Computed values

Crystal & Space group & System & Theory & Remark & Result & measured \\
\hline
Ti6HfNb2In3 & Cmmm & -2.4% biaxial strain in the (001) plane & GGA-PBEsol & - & DOS within ~0.4 eV of E_F 1.132 states/eV per atom; elastic strain energy 9.484 meV per atom; mean in-plane normal stress in the tension-positive convention -3.489 GPa & - \\
SnAl7Pt4 & No. 215 & - & r²SCAN-L & doubtful & DOS within ~0.4 eV of E_F 0.381 states/eV per atom & - \\
In3Cu3Au2AgY3 & No. 44 & - & HSE & - & DOS within ~0.4 eV of E_F 0.294 states/eV per atom; enthalpy of mixing ΔH_mix from the F-43m end members YAgCuIn and YAuCuIn -0.154 meV per atom & - \\
MnGa4 & Im-3m & +2% biaxial strain in the (001) plane, other dimensions held & r²SCAN & - & DOS within ~0.4 eV of E_F 0.258 states/eV per atom; highest zone-center phonon frequency of the computed cell 317.8 cm⁻¹; highest spin moment of any atom 2.175 μB; elastic strain energy 8.558 meV per atom; mean in-plane normal stress in the tension-positive convention 3.755 GPa & unstrained MnGa4 (cubic PtHg4 type, Im-3m): ordered moment = 0.8 μB (for Mn, 1.5 K, neutron powder diffraction) \\
GeAs2 & No. 205 & - & GGA-PBEsol & - & DOS within ~0.4 eV of E_F 0.356 states/eV per atom & - \\
Ga6PNSb4 & No. 21 & - & DFT-LDA & - & DOS within ~0.4 eV of E_F 0.194 states/eV per atom; enthalpy of mixing ΔH_mix from the I-4m2 end members Ga3NSb2 and Ga3PSb2 -18.82 meV per atom & - \\
Ga2AlNi3Fe3Ta3 & No. 44 & - & r²SCAN & - & DOS within ~0.4 eV of E_F 0.315 states/eV per atom; spin polarization near the Fermi level 34.48 %; highest spin moment of any atom 1.492 μB; enthalpy of mixing ΔH_mix from the F-43m end members TaFeNiAl and TaFeNiGa -0.704 meV per atom & - \\
Ag3O & P-31m & - & PBEsol+U & - & DOS within ~0.4 eV of E_F 0.220 states/eV per atom & - \\
Sn7Pd5 & No. 107 & - & HSE & - & DOS within ~0.4 eV of E_F 0.298 states/eV per atom & - \\
Rh2PdAuNi4Ge4 & I4mm & - & SOGGA & - & DOS within ~0.4 eV of E_F 0.308 states/eV per atom & - \\
GaInBa6O10 & No. 121 & (001) plane strained biaxially by +1.5% & rev-vdW-DF2 & - & DOS within ~0.4 eV of E_F 1.089 states/eV per atom & - \\
SbN2SeS & No. 12 & - & HSE06+D3(BJ) & - & DOS within ~0.4 eV of E_F 0.271 states/eV per atom; enthalpy of mixing ΔH_mix from the C2/m end members SbN2Se2 and SbN2S2 0.257 meV per atom & - \\
Ga3Al3Ni4Mo2 & No. 139 & - & BEEF-vdW & - & DOS within ~0.4 eV of E_F 0.541 states/eV per atom & - \\
Co4Rh & No. 87 & - & BEEF-vdW & - & DOS within ~0.4 eV of E_F 1.200 states/eV per atom; spin polarization near the Fermi level -65.37 %; highest spin moment of any atom 1.788 μB & - \\
Rh2Ir2Fe & No. 8 & - & HISS & not the ground state & DOS within ~0.4 eV of E_F 0.490 states/eV per atom; spin polarization near the Fermi level 3.07 %; highest spin moment of any atom 3.747 μB; enthalpy of mixing ΔH_mix from the I4/m end members FeIr4 and FeRh4 22.78 meV per atom & - \\
ordered MnAl0.75In0.25 & No. 139 & - & r²SCAN & - & DOS within ~0.4 eV of E_F 0.576 states/eV per atom; spin polarization near the Fermi level -27.39 %; highest zone-center phonon frequency of the computed cell 333.7 cm⁻¹; highest spin moment of any atom 3.166 μB; enthalpy of mixing ΔH_mix from the P4/mmm end members MnAl and MnIn 68.34 meV per atom & - \\